Bi4Te3S3 (Cm); optB86b-vdW; atomic volume 30.4 Å3/atom
RbBeBr3 (C2/m); r2SCAN+rVV10; bulk modulus 16 GPa
CoZn3 (P6_3/mmc); DFT-r2SCAN; bulk modulus 118 GPa
HfRuGa (P-62m), (10-11) face; the study of adsorption in HSE06+D4 (starting from r2SCAN's structures); HSE06+D4 adsorption energy of hydrogen -1.267 eV
CsI7 (Cmcm), (131) face; r2SCAN+rVV10; VBM depth below vacuum 6.04 eV
SmOI (P4/nmm), (001) surface; HSE06, as a correction to r2SCAN+rVV10 (remark: 4f levels left out); ionization energy I from DFT-HSE06 6.92 eV; electron affinity χ calculated with HSE06 2.36 eV
Tl6Te3S (P2_1/c); DFT-HSE06; calculated minimum direct energy gap 1.00 eV; calculated band gap including spin-orbit coupling 0.39 eV
MgB9N (R-3m), F_i; r2SCAN, against HSE06's band edges; position of the defect's donor level below E_CBM 1.93 eV; acceptor charge transition level referenced to the VBM 0.44 eV; energy separation between the deepest defect level and the nearest band edge 0.44 eV
Co6Al19 (C2/m); DFT-r2SCAN; total magnetic moment per atom 0.00 μB per atom
ScZr2Sb (Cmcm); r2SCAN+rVV10; total magnetic moment per atom 0.00 μB per atom
Fe3Te4 (R-3); DFT-r2SCAN; atomic volume 23.4 Å3/atom
BiRuO4 (P2_1/c); DFT-r2SCAN; particle elongation (Gibbs–Wulff construction) 1.16; flatness of the crystal's equilibrium form 1.21; relative area of the most exposed facet family in the Wulff construction 33 %; Wulff-averaged surface energy 0.69 J/m^2; formation energy of a 5 nm nanoparticle -1.118 eV atom⁻¹; ECS sphericity 0.879
DyPtAs (P6_3/mmc), (10-13) face; DFT-r2SCAN; surface energy γ 1.24 J/m^2
NP-LaPtSn, (100) face; r2SCAN+rVV10; work function 2.51 eV
ScIn(BO3)2 (R-3); DFT-r2SCAN; mass density 4.49 g/cc; decomposition energy (negative if stable) -3 meV per atom; cohesive energy (E_coh) 6.37 eV atom⁻¹
monoclinic fergusonite-type HoNbO4; DFT-HSE06 (remark: 4f levels left out); calculated minimum direct energy gap 5.38 eV; calculated band gap including spin-orbit coupling 5.23 eV; vs experimental value: band gap = 4.9 eV (monoclinic fergusonite, powder, 300 K, diffuse reflectance), optical gap = 4.93 eV (from a fit with excitons, not a Tauc plot, at room temperature, by diffuse reflectance, on a powder)